Simulation summary

| Compound | Symmetry | System | Functional | Remark | net spin moment [Bohr magnetons per atom] | experimental value |
|---|---|---|---|---|---|---|
| RbKNaCuF6 | F-43m | - | r²SCAN | - | 0.20 | - |
| F6 Os1 Rb2 | No. 225 | (110) surface, 12.2 Å film | r²SCAN | - | 0.22 | - |
| Co1 Ti2 | No. 139 | (101) surface, 11.3 Å film | BEEF-vdW | - | 0.06 | - |
| Co5 Pd1 | No. 164 | (10-10) surface, 13.1 Å film | GGA-PBEsol | - | 1.46 | - |
| Fe1 La1 Si2 | No. 166 | (11-20) surface, 3.9 Å film | v2-sregTM | - | 0.65 | - |
| Ba1 O6 Ru1 V1 | No. 149 | (11-20) surface, 7.7 Å film | GGA-PBEsol | not the ground state | 0.11 | - |
| Co1 Ni2 Pd1 | No. 187 | (11-20) surface, 3.8 Å film | r²SCAN | - | 1.00 | - |
| Cd1 O3 V1 | No. 62 | - | HSE | - | 0.20 | net moment = 0.2 μB/atom (roughly, at 2 K, by SQUID magnetometry, on a polycrystal) |
| Br10 Cl2 Cs1 Ir2 Rb3 | No. 25 | - | DFT-LDA | doubtful: the smearing may have much effect on the result | 0.00 | - |
| Co2 Hf1 Sc1 | No. 123 | (110) surface, 6.6 Å film | HISS | - | 0.29 | - |
| B2 Fe1 Os2 Zr1 | No. 65 | - | GGA-PBEsol | - | 0.22 | - |
| Mg4VO5 | I4/m | (001) surface, 4.2 Å film | PBEsol+SOC | not the ground state | 0.30 | - |